Hf-Pd-Co-Ga compound HfPdCoGa (space group F-43m) / DFT-PBEsol / softest optical mode frequency at q = 0 (negative if unstable) 117.0 cm-1
Cr-Ni-Al compound CrNi2Al (space group Pm-3m) / DFT-PBEsol (remark: not the ground state) / V/N 11.7 Å^3/atom
In3Al3P4As2 (space group P3m1) / GFN1-xTB (tight binding) / V/N 23.7 Å^3/atom
copper oxide (Cu5O8) (space group F-43m) / MVS (remark: doubtful) / mean density of states in a window of roughly ±0.4 eV centred on EF 0.510 states/eV per atom / spin polarization around the Fermi energy 80.39 % / maximum atom-resolved spin moment 0.705 μ_B
barium cobalt oxide (BaCo2O3) (space group Cmmm) / DFT-PBEsol / formation energy -1.46 eV atom⁻¹
zinc nickel bromide (ZnNi2Br6) (space group P-31m) / r2SCAN+rVV10 / compression modulus 27 GPa
CdI2-type HfTe2 / DFT (LDA) / V/N 27.4 Å^3/atom
Mn-Ga compound Mn2Ga5 (space group P4/mbm) / DFT-r2SCAN / magnetic moment 0.74 μB per atom; vs experiment: saturation moment per atom 0.3871 μB (magnetisation measurement)
ZrMo2SiC4 (space group P3m1), +1% biaxial strain in the (11-20) plane / DFT-r2SCAN / ε⊥ (normal to the (11-20) plane) -0.935 %
tantalum niobium chromium carbide (Ta3Nb2CrC6) (space group P3m1), -3% uniaxial strain along [1-100] / PBEsol+DMFT / long-time d-shell moment in the paramagnet (maximum over sites) 1.245 μ_B / maximum instantaneous local moment of a d shell 2.196 μ_B / m*/m_band 2.196
cesium tin fluoride (Cs2SnF6) (space group Fm-3m) / DFT (LDA) / mean clamped-ion dielectric constant 2.132 / directionally averaged long-wavelength refractive index 1.460 / ne − no 0.000 / softest optical mode frequency at q = 0 (negative if unstable) 81.05 cm-1
Ru-Ir-Co compound RuIrCo (space group P3m1), at 12 GPa / BEEF-vdW (remark: doubtful) / V/N 12.8 Å^3/atom